First-principles data

PBEsol+D3(BJ) run on β-Si3N4 (P6_3/m, No. 176), biaxially strained by +1% in the (0001) plane, cell otherwise fixed finished: calculated band gap = 4.15 eV [experimental value: unstrained Si3N4 (amorphous): band gap = 5.0 eV (approximate value)]
MACE-MPA-0 (machine-learned potential) run on LaYNb2O8 (C2, No. 5), under uniaxial strain of -1% in the [010] direction finished: volume = 13.5 Å³ per atom
GLLB-SC run on ZnSnH6 (Imma, No. 74) finished: mean electron mass = 0.29 electron masses
HSE06@PBE run on SiSn (I2_12_12_1, No. 24) finished: calculated band gap = 0.69 eV
PBEsol run on Sc2Ta2Al3 (P6/mmm, No. 191), +0.5% isotropic strain within the (0001) plane finished: lattice constant a = 5.256 Å, lattice constant c = 5.254 Å, density = 7.038 g/cm³, mean distance to the nearest neighbour = 2.711 Å, shortest distance from Ta to its first shell of neighbours = 2.513 Å, longest distance from Ta to its first shell of neighbours = 3.284 Å
revPBE run on SrFCl (P6_3/mmc, No. 194) (remark: without LO-TO splitting) finished: top optical phonon = 283 cm⁻¹
LDA run on GaAlPSb (P3m1, No. 156) finished: energy of formation = -0.29 eV per atom
rigid-ion Morse (force field) run on ZnO (F-43m), -1.5% biaxial strain in the (111) plane finished: volume = 11.5 Å³ per atom [experimental value: unstrained ZnO (P63mc): volume = 11.90 Å³/atom (293 K, diffraction)]
rev-vdW-DF2 run on HfTa2ZrSi4 (Pmm2, No. 25) finished: density of states within about 0.2 eV of the Fermi level = 0.494 states/eV per atom
r2SCAN run on PbHfO3 (Amm2, No. 38), +1.2% isotropic strain within the (100) plane finished: hole mass (harmonic mean over directions) = 0.594 m_e, energy relative to the unstrained cell = 3.390 meV/atom, mean in-plane stress, positive in tension = 3.311 GPa
PBEsol run on TiSn3S4Se4 (C2/m, No. 12) finished: volume = 23.8 Å³ per atom
MS2 run on perovskite-type Sc3InB, at 6 gigapascals finished: volume = 19.3 Å³ per atom [experimental value: Sc3InB (Pm-3m) at ambient pressure: volume = 18.96 Å³/atom (diffraction)]